crystal; symmetry; functional; remark; result
tetragonal Hf₂Al₂MgY₂CaO₁₂; I4̄2d, tetragonal; an estimate of Ce³⁺'s light (r²SCAN+U ΔSCF and a learned potential's force constants); -; "estimated Ce³⁺ Stokes shift 0.23 eV; estimated bandwidth of each component of the Ce³⁺ emission doublet at 300 K 203 meV"
monoclinic AlPt₈(100) slab; C2/m, monoclinic; r2SCAN; -; vacuum work function 5.45 eV
monoclinic PtRbCs₅Te₂(111̄) slab; Pm, monoclinic; r²SCAN+rVV10; -; surface energy σ 0.28 J/m²
monoclinic Ga₂La₃Se₇; P2₁, monoclinic; HSE06; -; calculated E_gap 2.17 eV
monoclinic WLuN₃; C2/c, monoclinic; r2SCAN; -; total (electronic + ionic) dielectric constant 19.4
orthorhombic BiRaNaTe₃; Cmcm, orthorhombic; r²SCAN+rVV10; -; E_f -1.03 eV atom⁻¹
tetragonal Al₂Ir₆Sc₆BaSb₂; P4̄m2, tetragonal; r2SCAN; -; "shear modulus μ 54 GPa; elastic modulus (E) 134 GPa"
NiIrPt3Cu9Ga2; Pm; HSE06; -; calculated E_gap 0.00 eV
hexagonal MoHfC₂; P6₃/mmc, hexagonal; RPBE; -; DFT (RPBE) adsorption energy for N* -0.86 eV
trigonal In₄Sb₂S₉; P3̄c1, trigonal; HSE06; -; calculated direct band gap 1.54 eV
monoclinic CrCa₇Sr₈O₁₆; Cm, monoclinic; r²SCAN0; -; "theoretical density 4.44 g/cm^3; energy above the convex hull of competing phases 69 meV/atom"
tetragonal CaSr₅Si₂O₁₀(102) slab; P4cc, tetragonal; r2SCAN; on the first side of (102), next to O and Sr; "ΔE‡_diss(H₂*, r²SCAN) 0.08 eV; DFT-r2SCAN transition-state energy for bond cleavage in H₂ -0.12 eV"